formula  space group  case  functional  remark  result  expt.
Cd1 Hg1 S1 Se1  R3m  (11-20) surface, d_slab = 4.3 Å  PBE+D3  -  calculated band gap 1.89 eV  -
C1 Si7  R3  Sb_Si defect (site 2 of 3), on 1 of 28 sublattice sites  RPBE  -  density of states within about 0.4 eV of the Fermi level 0.211 states/eV per atom  -
Rb2O6IBr  R3m  N substituting for O (next to 1 I), 16.7% N  GGA-PBEsol  -  calculated gap between filled and empty levels 0.142 eV  -
CuAu-ordered Ga2AsP  P-4m2  -  HSE06@PBE  -  calculated band gap 1.84 eV  GaP0.5As0.5 (alloy, F-43m): band gap 2.05 eV
Au  Fm-3m  neutral Au interstitial, 27-atom cell  AM05  doubtful: the k-mesh, or the interpolation on it, may be too coarse  density of states within about 0.4 eV of the Fermi level 0.287 states/eV per atom  -
Co2 Pd1  P-3m1  (11-20) surface, d_slab = 6.4 Å  LDA  -  surface energy 2.47 J/m²  -
Cd1 Ge1 Sr1 Te4  -  (100) slab, thickness: approx. 13 Å, indexing: ordered cell  GGA-PBEsol  -  electron affinity 4.85 eV  -
ceria (CeO2)  Fm-3m  -  GGA-PBEsol  -  lattice constant a 5.398 Å  a = 5.409 Å (polycrystal, Powder X-ray diffraction)
In1 N3 Sc1 Y1  I4mm  -  GGA-PBEsol  without LO-TO splitting  top optical phonon 577 cm⁻¹  -
Al6 S1 Se3 Te2  -  two-dimensional (2D) nanosheet  GGA-PBE  doubtful  electron affinity 3.65 eV  -
YB6  Pm-3m  neutral B vacancy, 28-atom cell, B-rich  GGA-PBE  doubtful: it includes the strain energy of another functional's geometry  defect formation energy 2.75 eV  -
3R-MoS2  -  two-dimensional (2D) nanosheet, number of layers: 2  LDA  doubtful  electron affinity 4.32 eV  MoS2 (P63/mmc): electron affinity 4 eV